Simulation summary

* CsCl-type VRu, at 12 GPa: r2SCAN meta-GGA lattice parameter along the a axis 2.946 Å, density 9.871 g/cm3, average nearest-neighbour interatomic distance 2.551 Å, minimum distance from V to its nearest neighbors 2.551 Å, longest V–X distance (X = first-shell neighbor) 2.551 Å, ΔV/V0 -3.975 %; vs measured: VRu (Pm-3m) at ambient pressure: a = 3.003 Å (polycrystal, X-ray diffraction)
* As1 Cu1 O1 Pd1 (space group #129), +0.75% biaxial strain in the (001) plane: MS-B86bl theoretical bandgap 0.00 eV
* sodium aurate (space group #63), +1% uniaxial strain along [010]: AM05 average electron effective mass 0.78 m_e
* Mo1 Nb1 Se6 W1 (space group #156): r2SCAN+rVV10 atomic volume 21.1 Å3/atom
* Al1 Hf2 Ni4 Zn1 (space group #164): DFT (PBEsol) lowest q = 0 optical phonon frequency ν_opt (minus sign if imaginary) 94.82 cm-1
* C₁₄H₁₄N₄Se₄ (space group #2): HISS theoretical smallest direct gap 0.655 eV
* Ag3 Cu1 Se2 (space group #155): SevenNet-l3i5 (machine-learned potential) lowest q = 0 optical phonon frequency ν_opt (minus sign if imaginary) 41.80 cm-1
* Al1 In1 Pt6 (space group #123): PET-OMat-S (machine-learned potential) (remark: without LO-TO splitting) top zone-centre optical mode 236 cm-1
* Li3Nb2S11 (space group C2/c): r2SCAN meta-GGA harmonic mean of the directional hole effective masses 1.414 m_e
* S8 Ta1 Ti1 Zr2 (space group #164): DFT-LDA electronic DOS in a window of about ±0.4 eV centered on the Fermi energy 0.305 states/eV per atom
* LiAgB2S4 (space group I-4): r2SCAN+D3(BJ) theoretical smallest direct gap 2.842 eV
* NdS3 (space group Cmcm): rev-vdW-DF2 atomic volume 20.4 Å3/atom